DFT results

r²SCAN gives monoclinic Al8C2S7O [No. 8] ((010) biaxial strain, ε = +0.75%) a strain energy per atom of 0.715 meV/atom and an average in-plane stress (tensile positive) of 0.878 GPa.
GGA-PBEsol gives Hg5ZnS4Te2 [P3m1] a volumetric mass density of 7.366 g cm⁻³, a mean nearest-neighbour distance of 2.555 Å, a lattice constant a of 4.237 Å, a c lattice constant of 21.05 Å and a mean distance between the mercury site and the 4 closest atoms of 2.646 Å.
GGA-PBEsol predicts that monoclinic UZr2O6 [No. 12] has a volumetric mass density of 6.814 g cm⁻³, a mean nearest-neighbour distance of 2.050 Å, a lattice constant a of 10.68 Å, a b-axis length of 3.881 Å, a c lattice constant of 7.039 Å and a lattice parameter β (conventional cell) of 120.3 °.
PBEsol+SOC gives AuCu3-type TmIn3 a computed band-gap energy of 0.0 eV. Measurements on it find a band gap of 0 eV (metallic, no gap).
LDA gives monoclinic Zn2SSe [No. 8] (ordered, space group Cm, 61% unlike pairs) a volume of 20 A^3/atom.
MACE-MPA-0 (machine-learned potential) predicts that tetragonal HgBe6Te7 [No. 119] has a lowest ω_opt(Γ) (< 0 if imaginary) of 27.28 cm^-1.
r²SCAN predicts that tetragonal ScRhSnAl4 [No. 123] ((100) biaxial strain, ε = -1%) has a c lattice constant of 6.756 Å, a volumetric mass density of 5.054 g cm⁻³, a mean nearest-neighbour distance of 2.634 Å, a shortest Sc–neighbor distance in the first coordination shell of 2.951 Å, a maximum distance from Sc to its first-shell neighbors of 3.018 Å and a strain along the (100) plane normal of 0.492 %.
r²SCAN-L predicts that tetragonal CdCrRh2 [No. 123] has an electronic density of states near the Fermi level (within about 0.2 eV) of 0.928 states/eV per atom and an average Fermi velocity of 3.755 10⁵ m/s.
GGA-PBEsol predicts that tetragonal CsRbK2Sr4Bi4 [No. 107] has a hole conductivity effective mass (directional harmonic mean) of 0.710 m₀ and a median of the optical transition energies of 2.841 eV.
r²SCAN predicts that orthorhombic PbSn2HgSe4 [No. 74] (ordered, space group Imma, 46% unlike pairs) has a total energy with respect to the P2/m-ordered phase of -0.052 meV/atom.
HSE gives monoclinic La8Sb3As2S3 [No. 12] (-1% uniaxial deformation along [001]) a volume of 30 A^3/atom.
GGA-PBEsol predicts that CsMg2Cd2As3 [Pmmm] has a longitudinal wave velocity of the polycrystalline aggregate of 3.337 km/s, a speed of sound (shear waves, polycrystal) of 1.947 km/s and a ΘD (elastic) of 215.6 K.